We ran HSE06 on Li2GeTe3 [Imm2] and found that its computed VBM–CBM gap is 0.61 eV.
We ran PBEsol on Co2AgSn [P4/mmm] and found that its computed VBM–CBM gap is 0.00 eV.
When La2Lu2SiGeO [I4mm] (1/1 SL) is calculated with optPBE-vdW, the computed VBM–CBM gap is 0.00 eV.
When Mg3ZnSeSTe2 [Pm] (2 + 2 superlattice) is calculated with r2SCANh, the computed VBM–CBM gap is 2.47 eV.
When SrY2H8 [P4/mmm] is calculated with SOGGA, the computed VBM–CBM gap is 0.00 eV.
We ran r2SCAN on Ni2ZnHgGa2 [Pmmm] (1 + 1 superlattice) and found that its computed VBM–CBM gap is 0.00 eV.
When SrGeO3 [Pm-3m] is calculated with HISS, the computed VBM–CBM gap is 3.39 eV. Experiment gives SrGeO3 (Pm-3m) a band gap of 2.7 eV (cubic perovskite).
We ran r2SCAN+rVV10 on WB2 [R-3m] and found that its computed VBM–CBM gap is 0.00 eV. In experiments on WB2 (P63/mmc), the band gap is 0 eV (metallic, no gap).
We ran r2SCAN on PdAgAuSe [Amm2] (1/1 SL) and found that its computed VBM–CBM gap is 0.00 eV.
When Cu2InGaO4 [R-3m] (1/1 SL) is calculated with SCAN, the computed VBM–CBM gap is 0.80 eV.
When AgCuAuInBi2 [Pm] (2 + 2 superlattice) is calculated with PBEsol, the computed VBM–CBM gap is 0.00 eV.
When LaScPd2Ga2 [P-3m1] is calculated with rMS-RPBEl, the computed VBM–CBM gap is 0.00 eV.
When SrY2Se2S2 [P2/m] (1/1 SL) is calculated with HSE06, the computed VBM–CBM gap is 2.44 eV.
We ran vdW-DF2 on Ba2Cu2BiAs [P-6m2] (1 + 1 superlattice) and found that its computed VBM–CBM gap is 0.00 eV.
We ran HSE06 on ZrCoGe [Pnma] and found that its computed VBM–CBM gap is 0.00 eV.
We ran r2SCAN on Ti2MgZnGa2 [P-6m2] (1 + 1 superlattice) and found that its computed VBM–CBM gap is 0.00 eV.
When Fe3CuSb4Te4 [Pm] is calculated with r2SCAN (remark: not the ground state), the computed VBM–CBM gap is 0.00 eV.
We ran DD-r2SCANH on Rb2Al2BiAsH2 [Pc] (2/2 SL) and found that its computed VBM–CBM gap is 2.36 eV.
We ran HSE06 on Ta2W [P4/mmm] and found that its computed VBM–CBM gap is 0.00 eV.
When MgZrO3 [R3c] is calculated with HSE06, the computed VBM–CBM gap is 6.52 eV.
When ScAlTe3 [Imm2] (1 + 1 superlattice) is calculated with PBEsol, the computed VBM–CBM gap is 1.25 eV.
When Ti6WIr5 [Cmmm] is calculated with BEEF-vdW, the computed VBM–CBM gap is 0.00 eV.
When TaRuCoAl [F-43m] is calculated with PBEsol, the computed VBM–CBM gap is 0.00 eV.
When CsRb3Pt2Sb4 [Amm2] is calculated with HSE06, the computed VBM–CBM gap is 1.21 eV.
When Ag4Pb2Se3S3 [Cm] (1/1 SL) is calculated with AM05, the computed VBM–CBM gap is 0.00 eV.
When Nb2Cu [I4/mcm] is calculated with r2SCAN, the computed VBM–CBM gap is 0.00 eV.
We ran vdW-DF2 on Cs2LaReN4 [I-4] and found that its computed VBM–CBM gap is 1.85 eV.
We ran mTASK on CsAuSe [Cmcm] and found that its computed VBM–CBM gap is 3.44 eV.
We ran PBEsol+SOC on KNaCu2TeSe [P3m1] (1/1 SL) and found that its computed VBM–CBM gap is 0.00 eV.
We ran PBEsol on V4C2SnGe [P-3m1] (2/2 SL) and found that its computed VBM–CBM gap is 0.00 eV.
We ran HSE06 on a two-dimensional crystal of Mn2SSe2 (bilayer, 0° twist, Se atop S) and found that its computed VBM–CBM gap is 0.00 eV.
When Fe6Al2N [P4/mmm] is calculated with HSE06, the computed VBM–CBM gap is 0.00 eV.